Calculated properties

Mn2CoNiSi2 (P21/c), 2 + 2 superlattice / PET-OMat-S (machine-learned potential) / average volume per atom: 12.0 A^3/atom
SiGeSe2S2 (P1), 1 + 1 superlattice / PET-MAD-S 1.6+D3(BJ) (machine-learned potential) / bulk modulus: 17 GPa
Al2MgSe2S2 (P-4), (2,2) superlattice / PET-OMAD-S (machine-learned potential) / isotropic shear modulus μ (Hill approximation): 19.80 GPa / E_Hill: 50.45 GPa / Poisson's ratio νH in the Hill approximation: 0.274 / vL (polycrystal): 4.552 km/s / isotropic aggregate VS: 2.539 km/s / Debye temperature from elastic constants: 295.1 K
Fe3Mn3Ge2 (Pmmn), (2,2) superlattice / PBEsol (remark: doubtful) / mean bond length at the Mn site for 8-fold coordination: 2.451 angstrom
Zr2PdAuGa2 (P-6m2), 1 + 1 superlattice / r²SCAN / average volume per atom: 17.6 A^3/atom
K2CAs2 (C2/m) / HSE06 / hole eff. mass (directional harmonic avg.): 1.243 m₀
AlWMoNb (P4/mmm), (1,1) superlattice / HSE06 / ΔEf: 0.00 eV per atom
Bi2PbMg (P4/mmm) / MS-B86bl / density of states within about 0.4 eV of the Fermi energy: 0.511 states/eV per atom
UCuSn (P63/mmc) / MACE-MPA-0 (machine-learned potential) / average volume per atom: 20.1 A^3/atom
Zn4SSeTe2 (I-4) / TM (remark: doubtful: it includes the strain energy of another functional's geometry) / ΔEf: -0.49 eV per atom
Mg4Ru2CuAg (P4/mmm), 1 + 1 superlattice / HSE06 / bulk modulus: 102 GPa
ordered La2Se1.5S1.5 (P-1), (2,2) superlattice / TPSSh / median photon energy of the optical transitions: 5.439 eV
K6OSeS (P3m1), (1,1) superlattice / PBEsol / vL (polycrystal): 3.957 km/s / isotropic aggregate VS: 2.288 km/s / Debye temperature from elastic constants: 251.6 K
MgCaSrH6 (P3m1), (1,1) superlattice / rSCAN / average electron effective mass: 0.48 m₀
Cd3Mg3Se2Te4 (Cm) / PET-OMat-S (machine-learned potential) / Debye temperature from elastic constants: 183.0 K
IrNbSi (F-43m) / MS-B86bl / average volume per atom: 17.2 A^3/atom; vs experimental value: IrNbSi (Pnma): volume = 14.76 Å³/atom (diffraction)
copper(II) fluoride (P4_2/mnm) / PBEsol (remark: doubtful: it relaxed to a cell whose proportions differ from the given one's by over 8%) / density of states within about 0.4 eV of the Fermi energy: 0.500 states/eV per atom / spin polarization near the Fermi level: -79.87 % / highest spin moment of any atom: 0.728 Bohr magnetons; vs experimental value: CuF2 (P21/c): ordered moment = 0.75 μB (for Cu, at 1.9 K, by neutron diffraction, on a powder)
Ni4LuYSb2 (P-6m2), (1,1) superlattice / PBEsol / density of states within about 0.4 eV of the Fermi energy: 0.622 states/eV per atom
TiSiO4 (I41md) / r²SCAN / hole eff. mass (directional harmonic avg.): 1.556 m₀
Ge4SeSTe2 (Pm), (1,1) superlattice / r2SCAN+rVV10 / ΔEf: -0.08 eV per atom
AlLaTe2 (Pm) / PET-OMAD-S (machine-learned potential) / isotropic shear modulus μ (Hill approximation): 25.93 GPa / E_Hill: 65.89 GPa / Poisson's ratio νH in the Hill approximation: 0.271 / vL (polycrystal): 3.660 km/s / isotropic aggregate VS: 2.053 km/s / Debye temperature from elastic constants: 222.9 K
ordered Sn0.5Ge0.5S2 (I-4), (1,1) superlattice / r²SCAN / Debye temperature from elastic constants: 206.6 K
ordered GeSe0.5Te0.5, ultrathin sheet, 2L, twist angle 0°, Se aligned over a subsurface Ge atom / rev-vdW-DF2 / unit-cell parameter a: 3.973 angstrom / mean nearest-neighbour (NN) spacing: 2.698 angstrom / vertical height h between the lowest and highest atoms: 12.65 angstrom / center-to-center interlayer distance: 7.449 angstrom
Pt2Ge2TeSe (P21), 4 + 4 superlattice / PBEsol / ΔEf: -0.52 eV per atom
Co3MoNb2Ti2 (P4mm), (2,2) superlattice / PBEsol / theoretical density: 8.239 g/cc / mean nearest-neighbour (NN) spacing: 2.610 angstrom / unit-cell parameter a: 3.059 angstrom / unit-cell edge length c: 11.94 angstrom / mean bond length at the Ti site for 14-fold coordination: 2.782 angstrom / mean bond length at the Nb site for 14-fold coordination: 2.823 angstrom
In2PdNiPt2Y2 (P3m1), (1,1) superlattice / vdW-DF-C09 / density of states within about 0.4 eV of the Fermi energy: 0.572 states/eV per atom
TiRhCu4 (F-43m) / r²SCAN / vL (polycrystal): 5.502 km/s / isotropic aggregate VS: 2.689 km/s / Debye temperature from elastic constants: 387.5 K
PdCoLa2Ge4Si2 (P4mm), (1,1) superlattice / r²SCAN / theoretical density: 6.987 g/cc / mean nearest-neighbour (NN) spacing: 2.539 angstrom / unit-cell parameter a: 4.382 angstrom / unit-cell edge length c: 9.774 angstrom / mean bond length at the Pd site for 5-fold coordination: 2.477 angstrom / mean bond length at the Co site for 5-fold coordination: 2.359 angstrom
tetragonal diplatinum silicide / PET-OMat-S (machine-learned potential) / average volume per atom: 15.7 A^3/atom; vs experimental value: volume = 15.49 Å³/atom (diffraction)
PtPdSr6Ba4 (Pmmm), (1,1) superlattice / r²SCAN / average volume per atom: 51.0 A^3/atom
LaCaTeSe (P4/mmm), (1,1) superlattice / r²SCAN / ΔEf: -1.99 eV per atom
W2ZrHfSi2 (Fmm2) / r²SCAN / ΔEf: -0.44 eV per atom